Simulation summary

| Crystal | Symmetry | Theory | Remark | Theoretical band-gap energy [eV] | expt. |
|---|---|---|---|---|---|
| CsLuUS5 | Cmcm | HSE | - | 2.48 | - |
| TlAl2Br8 | C2/m | r2SCAN+rVV10 | - | 0.00 | - |
| LaY2ScIn4 | R-3m | r²SCAN | - | 0.00 | - |
| NaYCdF6 | P3 | r²SCAN | - | 6.06 | - |
| V11W2 | R-3m | r²SCAN | - | 0.00 | - |
| HfTi2Ni3PdAs4 | Pm | HSE | - | 0.00 | - |
| Sc2Se2S | C2/m | HSE | - | 1.53 | - |
| calcium chromate | Cmcm | HSE | - | 4.18 | - |
| Zr3Au4Ge4 | Pm | HSE | - | 0.00 | - |
| K2TeF6 | P42/mnm | HSE | - | 5.51 | - |
| La2Pt3Ge4Si | P-4m2 | HSE | - | 0.00 | - |
| C15H11Br2N3Zn | C2/c | HSE | - | 3.62 | - |
| Cu2PdF8 | C2/m | HSE | - | 2.96 | - |
| Pd8Zn2Bi | C2/m | r²SCAN | - | 0.00 | - |
| Rb2MgPu2S6 | C2/m | HSE | - | 1.80 | - |
| nitrogen | R-3c | HSE | - | 9.63 | N2 (Pa-3): optical gap 8.5 eV (film, 6 K, VUV absorption) |
| Cr2GeVTe6 | R3 | HSE | - | 0.00 | - |
| Cs5PtO2Se | P4/mmm | r2SCAN+rVV10 | - | 0.18 | - |
| Li2Mn(SO4)2·2H2O | P21/c | r2SCAN+U+rVV10 | - | 4.94 | - |
| LaYH2I4 | P-6m2 | HSE | - | 3.59 | - |
| ScCuAu4 | P4/mmm | HSE | - | 0.00 | - |
| monoclinic samarium oxymolybdate | - | r²SCAN | 4f levels left out | 2.43 | - |
| NaBa2TcN4 | Pmmn | HSE | - | 2.25 | - |
| Ta2RuPtSn2 | I-42d | HSE | - | 1.46 | - |